First-principles data

Q: What does PBEsol give for the (100) surface of TaNbO5 (Pmn21) (5.8 Å film)?
A: The VBM depth below vacuum is 6.18 eV.

Q: What does LDA give for the (101̄0) surface of 6H-ZnS (film 4.4 angstroms in thickness)?
A: The VBM depth below vacuum is 5.09 eV.
Experiment gives ZnS (phase not stated) an ionisation energy of 7.5 eV.

Q: What does PBE give for a (100)-oriented film of InGaO₃ (≈13-Å-thick layer with the outermost In substituted by Sc, indices in the ordered crystal's lattice basis)?
A: The VBM depth below vacuum is 6.41 eV.

Task: estimate the PBE+D3(BJ) result for a sheet of BiSb3SeTe5 (Cm) (1 layer).
Answer: VBM depth below vacuum 4.95 eV

Q: What does PBE+D3(BJ) give for the (0 1 0) surface of Cd₃HgZnTe₅ (Cm, monoclinic) (film 6.8 angstroms in thickness)?
A: The VBM depth below vacuum is 5.08 eV.

Task: estimate the PBEsol result for a sheet of PtS2 (P-3m1) (2 layers).
Answer: VBM depth below vacuum 5.35 eV

Task: estimate the optB88-vdW result for the (112̄0) surface of 3R-AgInO₂ (film 9.9 angstroms in thickness).
Answer: VBM depth below vacuum 5.31 eV

Q: What does PBE give for the (0 0 1) surface of GeSiO₄ (C2, monoclinic) (film 19.0 angstroms in thickness)?
A: The VBM depth below vacuum is 8.05 eV.

Q: What does r2SCAN give for a (110)-oriented film of ZrSiO₄ (~9 Å thick, outermost O replaced by S)?
A: The VBM depth below vacuum is 6.74 eV.

Q: What does LDA give for the (1 0 0) surface of beta-LiGaO₂ (film 10.8 angstroms in thickness)?
A: The VBM depth below vacuum is 6.03 eV.

Task: estimate the r2SCAN result for a 2D slab of SnPtSeS₃ (remark: doubtful).
Answer: VBM depth below vacuum 6.20 eV

Q: What does r2SCAN+D3(BJ) give for the (1 1 0) surface of zinc-blende BP (film 16.0 angstroms in thickness)?
A: The VBM depth below vacuum is 5.68 eV.

Task: estimate the PBEsol result for the (101̄0) surface of KAgBr₂ (P3̄m1, trigonal) (film 11.0 angstroms in thickness).
Answer: VBM depth below vacuum 5.32 eV

Q: What does PBE0@PBE give for a 2D slab of InGaSe₂ (R3m, rhombohedral) (1-layer) (remark: doubtful)?
A: The VBM depth below vacuum is 6.86 eV.

Task: estimate the PBEsol result for the (11-20) surface of In2Ga3PAs4 (R3m) (4.1 Å film).
Answer: VBM depth below vacuum 5.26 eV

Task: estimate the PBE+D3(BJ) result for a sheet of SnPtSe4 (P2/m) (1 layer).
Answer: VBM depth below vacuum 5.42 eV

Q: What does PBEsol give for the (0 0 1) surface of RuSe₂ (Pa3̄, cubic) (film 5.9 angstroms in thickness)?
A: The VBM depth below vacuum is 4.88 eV.

Task: estimate the PBE+D3(BJ) result for the (1 0 0) surface of low cristobalite (SiO₂) (film 5.1 angstroms in thickness).
Answer: VBM depth below vacuum 8.53 eV
When SiO2 (amorphous) is measured, the ionisation energy is 9.4 eV.

Q: What does PBE+D3(BJ) give for a 2D slab of In₂SeS (P3m1, trigonal) (number of layers: 3) (remark: doubtful)?
A: The VBM depth below vacuum is 5.83 eV.

Task: estimate the LDA result for the (11-20) surface of In4AlP3As2 (R3m) (4.1 Å film).
Answer: VBM depth below vacuum 5.56 eV

Task: estimate the r2SCAN result for the (0 0 1) surface of wolframite InTaO₄ (P2/c, monoclinic) (film 10.4 angstroms in thickness).
Answer: VBM depth below vacuum 7.02 eV

Q: What does PBE give for neutral V_Te (next to 2 Bi and 1 Sb) in a sheet of BiSbSeTe₂ (periodic cell with 20 atoms) (remark: doubtful)?
A: The VBM depth below vacuum is 4.71 eV.

Task: estimate the LDA result for a sheet of Ge2Sb4Se3Te5 (remark: doubtful).
Answer: VBM depth below vacuum 5.84 eV

Task: estimate the HSEsol result for a sheet of Pb2Sn2I7Br (remark: doubtful).
Answer: VBM depth below vacuum 6.74 eV

Q: What does PBE give for the (001) surface of karrooite (MgTi2O5) (Cmcm) (5.1 Å film)?
A: The VBM depth below vacuum is 6.01 eV.

Q: What does PBE give for the (112̄0) surface of Ga₂PAs (P3m1, trigonal) (film 5.9 angstroms in thickness)?
A: The VBM depth below vacuum is 5.44 eV.

Task: estimate the HSE06@PBE result for the (1 1 0) surface of zinc-blende SiGe (7.9 Å film with H-terminated surfaces).
Answer: VBM depth below vacuum 4.90 eV

Q: What does HSE06@PBE give for a sheet of 3R-MoS2 (R3m) (2 layers) (remark: doubtful: the step to a band edge, which was taken from another method's bands, may not hold here)?
A: The VBM depth below vacuum is 5.53 eV.
In the lab, MoS2 (2H monolayer, P63/mmc) shows an ionisation energy of 6.02 eV (monolayer, UPS).

Q: What does PBE give for the (0 1 0) surface of Cs₂AgCuO₂ (C2/m, monoclinic) (film 11.8 angstroms in thickness)?
A: The VBM depth below vacuum is 2.49 eV.

Task: estimate the r2SCAN result for the (0 0 1) surface of neighborite (NaMgF₃) (film 5.4 angstroms in thickness).
Answer: VBM depth below vacuum 8.17 eV

Q: What does PBE+D3(BJ) give for a 2D slab of As₂Se₃ (C2/m, monoclinic) (number of layers: 2)?
A: The VBM depth below vacuum is 5.12 eV.

Q: What does LDA give for a (100)-oriented film of HfO₂ (thickness t ≈ 12 Å)?
A: The VBM depth below vacuum is 7.97 eV.